First-principles data

formula; space group; system; functional; remark; result; experimental value
IrSbTe; P213; -; r2SCAN meta-GGA; -; V/N 22.3 Å^3/atom; -
NaLiIn2Se4; I-4; -; r2SCAN meta-GGA; -; calculated lowest direct band-gap energy E_dir 2.044 eV; -
cubic ZnMnIn2F6; Fm-3m; -; HSE06 hybrid DFT; -; E_f -2.25 eV/atom; -
orthorhombic TiAgCuFr2Te4; C222; -; PET-MAD-S 1.6+D3(BJ) (machine-learned potential); -; E_f -0.82 eV/atom; -
tetragonal Mg3ScLuLa; I4/mmm; -; DFT (PBEsol); -; calculated electronic band gap 0.00 eV; -
cubic Zn5Sc; F-43m; -; HSE06 hybrid DFT; without LO-TO splitting; ω_max(Γ) 276 cm-1; -
tetragonal LuSeF; P4/nmm; -; r2SCAN meta-GGA; -; V/N 16.8 Å^3/atom; -
YRh3B2; P6/mmm; -; PET-MAD-S 1.6 (machine-learned potential); -; V/N 13.0 Å^3/atom; -
rhombohedral lanthanum(III) selenide; R-3c; -; DFT (PBEsol); -; static dielectric constant 16.9; -
tetragonal AcLiPH; P4/nmm; -; DFT (PBEsol); -; E_f -0.97 eV/atom; -
monoclinic SnHfS3Se; Pm; on the lattice of TiSnS3Se; r²SCAN+D3(BJ); -; "average distance from each atom to its closest neighbor 2.542 angstrom; average distance from the Hf site to its 6 nearest neighbors 2.555 angstrom"; -
MgZnGeSe4; I-4; -; r2SCAN meta-GGA; doubtful; CBM effective mass 0.79 m_e; -
hexagonal Ga3Rh2CuSc3; P-62m; -; MS2; -; DOS within ~0.2 eV of EF 0.598 states/eV per atom; -
tetragonal AlScN2; P4/mmm; -2.4% biaxial strain in the (001) plane; r2SCAN meta-GGA; -; "strain energy per atom 18.82 meV per atom; direction-averaged in-plane stress σip (positive for tension) -12.99 GPa"; -
hexagonal GaZnHf4N2; P-6m2; -; TPSS; -; DOS within ~0.2 eV of EF 0.307 states/eV per atom; -
monoclinic CuMgKS2; P2/c; -; r2SCAN meta-GGA; doubtful; harmonic average of the effective mass of holes over crystal directions 1.084 m_e; -
PdAu2In; F-43m; -; DFT (PBEsol); without LO-TO splitting; ω_max(Γ) 147 cm-1; -
trigonal Al2In4P3Sb3; P3m1; +1.6% uniaxial strain along [11-20], other dimensions held; r2SCAN meta-GGA; -; wavenumber of the lowest-lying optical phonon at the Brillouin zone centre (negative if imaginary) 27.63 cm-1; -
C15 V2Ta; Fd-3m; -1% uniaxial strain along [110]; DFT-LDA; -; DOS within ~0.2 eV of EF 1.517 states/eV per atom; -
trigonal lithium hexafluorosilicate; P-31m; -; SevenNet-0 (machine-learned potential); -; V/N 9.4 Å^3/atom; -
monoclinic YAcNa2Te4; P2/m; -; DFT (PBEsol); doubtful; CBM effective mass 0.44 m_e; -
trigonal InCu2ScO4; P-3m1; -; DFT-LDA; -; calculated lowest direct band-gap energy E_dir 1.177 eV; -
cubic SnZnCo2; Fm-3m; +2.4% biaxial strain in the (110) plane, other dimensions held; PET-OMat-S (machine-learned potential); without LO-TO splitting; ω_max(Γ) 203 cm-1; -
orthorhombic SiGe; Pmma; +4.5% biaxial strain in the (010) plane, other dimensions held; GFN1-xTB (tight binding); -; "strain energy per atom 44.19 meV per atom; direction-averaged in-plane stress σip (positive for tension) 5.828 GPa"; -
monoclinic GaCl2Br; C2/m; at 6 GPa; rVV10; -; wavenumber of the lowest-lying optical phonon at the Brillouin zone centre (negative if imaginary) -44.84 cm-1; -
trigonal ScAcSeO6; P312; -; r2SCAN meta-GGA; -; harmonic average of the effective mass of holes over crystal directions 1.393 m_e; -
LiCuGa2Se2S2; C2; -; DFT (PBEsol); -; V/N 20.4 Å^3/atom; -
orthorhombic barium disulfide; Immm; +3.6% biaxial strain in the (010) plane; r2SCAN meta-GGA; -; V/N 32.0 Å^3/atom; unstrained BaS2 (C2/c): volume = 29.04 Å³/atom (diffraction)
hexagonal Rb3CO3F; P6_3/m; -; SevenNet-0 (machine-learned potential); -; "C44 0.69 GPa; maximum zone-centre phonon frequency ω_max of the modelled cell 1359 cm-1; Poisson's ratio (Voigt–Reuss–Hill average) 0.388"; -
tetragonal vanadium diantimonide; I4/mcm; -1% biaxial strain in the (110) plane; HSE06 hybrid DFT; -; calculated electronic band gap 0.00 eV; -
SnZn3Se2STe; Cm; -; PET-MAD-S 1.6 (machine-learned potential); -; "G_Hill 13.77 GPa; E_VRH 37.51 GPa; Poisson's ratio (Voigt–Reuss–Hill average) 0.362; isotropic aggregate VP 3.510 km s⁻¹; shear sound speed (polycrystalline) 1.633 km s⁻¹; Debye temperature from elastic constants 186.2 K"; -
tetragonal Hf2CuAs3; P-4m2; -; WC; -; E_f -0.69 eV/atom; -